DFT results

compound & symmetry & method & remark & bulk-to-shear modulus ratio & P-wave velocity V$_P$ [km s⁻¹] & v$_t$ [km s⁻¹] & average speed of sound [km s⁻¹] & Debye temp. [K] & minimum lattice thermal conductivity κ$_{min}$ [W m-1 K-1] & measured \\
\hline
Nb1 S2 & R3m & r2SCAN+rVV10 & metallic, and in good metals electrons carry most of the heat & 1.78 & 4.41 & 2.50 & 2.78 & 307 & 0.72 & Nb1 S2 (P63/mmc): Debye temperature = 304 K (powder, calorimetric, relaxation calorimetry) \\
As3 Co1 Hf5 & Pnma & r²SCAN & metallic, and in good metals electrons carry most of the heat & 1.75 & 4.70 & 2.68 & 2.97 & 336 & 0.80 & - \\